We ran r²SCAN on In2Al4As5Bi in P3m1 (-2.25% biaxial strain in the (0001) plane) and found that its calculated E_g is 0.1 eV. When C4O2Se4 in P21/c (at 3 GPa) is calculated with DD-RSH-CAM+SOC, the calculated E_g is 3.9 eV. When CdZn3Se4 in P-4m2 is calculated with HSEsol, the calculated E_g is 2.0 eV. When CdZn3Se4 (alloy, F-43m) is measured, the band gap is 2.46 eV (film, 15 K, photoluminescence). We ran r²SCAN on Zr2Cu3AgSi4 in C222 and found that its calculated E_g is 0.0 eV. We ran HSEsol on Mo3WO12 in Cm (+3% biaxial strain in the (001) plane) and found that its calculated E_g is 3.4 eV. We ran HSE06+D3(BJ) on NbMo2S3Se3 in P3m1 (+0.5% uniaxial strain along [1-100]) and found that its calculated E_g is 0.0 eV. When cubic Ge1 Pd7 in Fm3̄m is calculated with N12-SX, the calculated E_g is 0.0 eV. When BaAg2SiSe4 in I-42m is calculated with HSE, the calculated E_g is 1.3 eV. In the lab, BaAg2SiSe4 (I-42m) shows a band gap of 1.83 eV (tetragonal). We ran GGA-PBEsol on rhombohedral Al1 Ga1 N7 Sc5 in R3m (-1.5% (0001) biaxial strain, out-of-plane dimension fixed) (remark: doubtful: the gap is so narrow that the bands may be crossed or inverted) and found that its calculated E_g is 0.1 eV. When tetragonal Al2 Ge1 Te1 in I4̄2d (pressure: 4 GPa) is calculated with evGW0@PBEsol, the calculated E_g is 1.5 eV. When cubic GeTe (pressure: 2 GPa) is calculated with HSEsol (remark: doubtful: the result may have an error that comes from the set-up or the analysis), the calculated E_g is 0.3 eV. In the lab, GeTe (distorted rock salt, R3m) at ambient pressure shows a band gap of 0.6 eV. We ran HSE on orthorhombic As2 Zn1 in Pna2₁ and found that its calculated E_g is 1.7 eV. Measurements on As2 Zn1 (P21/c) find a band gap of 0.9 eV (298 K). When trigonal Ir2 Ni1 in P3̄m1 is calculated with PBEsol+DMFT, the calculated E_g is 0.0 eV. When WTa3S7Te in Pm is calculated with MS-B86bl, the calculated E_g is 0.0 eV. We ran GGA-PBEsol on CuTiNS in R-3m and found that its calculated E_g is 0.0 eV. When monoclinic C₃H₉ClSi in P2₁/m (applied [001]–[010] shear of +3.6%) is calculated with M08-SO, the calculated E_g is 9.1 eV.